Calculated properties

When Ag2I3Br in P21/m is calculated with rev-vdW-DF2, the magnetization M is 0.00 μB per atom. We ran r²SCAN+rVV10 on Li2BeI4 in I-42m and found that its calculated bandgap energy is 4.75 eV. We ran DFT-r2SCAN on Ba₂VO₄ in P2₁/c and found that its crystallographic density D_x is 5.35 g/cm³, its energy above the convex hull of competing phases is -7 meV per atom and its E_coh per atom is 5.86 eV/atom. We ran HSE06, with r²SCAN's spin-orbit correction on Ti₂SnO₆ in P4₂/mnm (light: sun, lifetime: 1, gap: HSE06, bands: semilocal) and found that its calculated bandgap of the PV cell absorber is 3.28 eV. We ran DFT-r2SCAN on Mn₃Al₂Ge in Pmmm and found that its incompressibility is 94 GPa. We ran the RPA on the volume (on r²SCAN's orbitals) on Li4P2O8·4H2O in P21/c and found that its equilibrium volume V_0 within the random phase approximation (RPA) is 9.40 Å3/atom. When CsCu₂P in I4₁/amd is calculated with r²SCAN+rVV10, the cell volume per atom is 26.4 Å3/atom. We ran DFT-r2SCAN on K₂NaGaP₂ in Ibam and found that its formation energy from the elements is -0.60 eV/atom. When sulvanite-type Cu₃VTe₄ is calculated with r²SCAN+rVV10, the crystallographic density D_x is 6.25 g/cm³, the energy above the convex hull of competing phases is -26 meV per atom and the E_coh per atom is 3.69 eV/atom. When CsNbN₂ in Fd-3m is calculated with DFT-r2SCAN, the crystallographic density D_x is 4.79 g/cm³, the energy above the convex hull of competing phases is 9 meV per atom and the E_coh per atom is 5.18 eV/atom. We ran DFT-r2SCAN on NaTl₂InF₆ in Fm-3m and found that its cell volume per atom is 16.2 Å3/atom. When Zn₃MnS₄ in P3m1 is calculated with DFT-HSE06, the calculated bandgap energy is 3.40 eV. We ran PBEsol+DMFT at 600 K on CoCrO₄ in Cmcm and found that its spectral weight on magnetic ions normalised to the total at the poorer edge of the DMFT energy gap, assigned 0 if there is no gap or a broad band sets it is 7 %. When Mg2NCl in R-3m is calculated with diffusion Monte Carlo on cohesion (with LDA's fixed nodes), the diffusion Monte Carlo cohesive energy is 3.67 eV/atom. We ran PBEsol+DMFT at 600 K with a fixed double counting on Fe7Co2 in P-3m1 and found that its spectral weight on magnetic ions normalised to the total at the poorer edge of the DMFT energy gap, assigned 0 if there is no gap or a broad band sets it is 0.00 %. We ran r²SCAN+U on MnSb₂O₆ in P321 (remark: the magnetic order is undecided) and found that its maximum local magnetic moment is 4.23 μ_B, its saturation magnetic polarisation J_s is 0.18 T and its magnetic energy difference ΔE = E_other − E_FM (lowest-energy other order) is -4 meV per magnetic atom. When it is measured, the ordered moment is 4.12 μB (for Mn, 6 K, neutron powder diffraction) and the saturation moment per atom is 0.5444 μB (trigonal chiral layered, powder, in a saturating field, 2.4 K, pulsed-field magnetisation). We ran r²SCAN+rVV10 on CdAl₄Sb₄S in I-4 and found that its formation energy from the elements is -0.30 eV/atom. We ran DFT-r2SCAN on CoTeO₃ in Pbca and found that its cell volume per atom is 14.2 Å3/atom. We ran DFT-r2SCAN on BaYTl₂ in P4/mmm and found that its cell volume per atom is 32.4 Å3/atom. When Sr₃(AsO₄)₂ in R-3m is calculated with diffusion Monte Carlo on cohesion (with LDA's fixed nodes, against r²SCAN), the cohesive energy correction ΔE_coh from diffusion quantum Monte Carlo is 0.01 eV/atom. When AgBi5Nb4O18 in Cm is calculated with DFT-HSE06, the calculated bandgap energy is 3.45 eV. We ran DFT-HSE06 on ScInTe₃ in P3m1 and found that its abs(ΔE_g) (HSE06, in-plane strain ε = +1%) is 110.3 meV. When CrF3 in R-3c (double counting: fixed, bands: r2scan, kelvin: 600) is calculated with r²SCAN+DMFT at 600 K with a fixed double counting, the spectral weight on magnetic ions normalised to the total at the poorer edge of the DMFT energy gap, assigned 0 if there is no gap or a broad band sets it is 83 %. We ran DFT-r2SCAN on perovskite BaSnO₃ and found that its shear modulus is 103 GPa and its Young modulus is 253 GPa. Experiment gives BaSnO3 (Pm-3m) a shear modulus of 99.9 GPa (polycrystal, 95% dense, ultrasonic pulse-echo) and a Young's modulus of 244 GPa (ceramic, 298 K, 95% dense).